According to r2SCAN+rVV10, Si substituting for B in a sheet of BN (1 in 16) has an IP of 4.82 eV. According to PBEsol, LiSbSe2 [Cm, No. 8] has a calculated smallest valence-to-conduction band gap at the same k-point of 0.184 eV. Experimentally, MoTe2 (P63/mmc) has a = 3.51, c = 14 Å (C7). According to r2SCAN+rVV10, 2H-MoTe2 has an a-axis length of 3.546 angstrom and a length of lattice vector c of 14.20 angstrom. Experimentally, Nb (Im-3m) has a volume of 17.98 Å³/atom (diffraction). According to MACE-MPA-0 (machine-learned potential), Nb has an atomic volume of 18.2 Å^3/atom. At the PBEsol level, the neutral point defect V_Te in a sheet of WSeTe (36-atom cell) shows a separation of the outermost nuclei along the surface normal of 3.796 angstrom, an average outward relaxation of the first-neighbor shell around the defect of -0.073 angstrom and a displacement d_max of the most displaced host atom of 0.225 angstrom. According to r2SCAN, a (101)-oriented surface of CoSn2 [I4/mcm, No. 140] (6.1 Å film) has a density of states within about 0.2 eV of the Fermi energy of 0.633 states/eV per atom. At the LDA+U level, a (100)-oriented surface of ordered Zr0.5Ti0.5O2 [Pmma, No. 51] (9.7 Å film) (remark: doubtful: it includes the strain energy of another functional's geometry) shows a surface energy γ of 1.19 J/m^2. At the LDA level, a (100) film of NaZnSb (about 9 Å thick) shows an IP of 3.71 eV. Experimentally, MgO (Fm-3m) has an ionisation energy of 9.1 eV (UPS). At the PBE level, a (11-20)-oriented surface of h-MgO (7.0 Å film) shows an IP of 5.32 eV. At the PBE level, a (010)-oriented surface of Si2P2O [Cmc21, No. 36] (6.4 Å film) shows an IP of 5.38 eV. According to PBEsol, a (110)-oriented surface of ordered Hf0.5Ti0.5O2 [I41md, No. 109] (7.1 Å film) has a calculated smallest valence-to-conduction band gap at the same k-point of 2.606 eV. According to r2SCAN+D3(BJ), ordered GaSe0.5S0.5 [R3m, No. 160] has an a-axis length of 3.668 angstrom and a length of lattice vector c of 47.29 angstrom.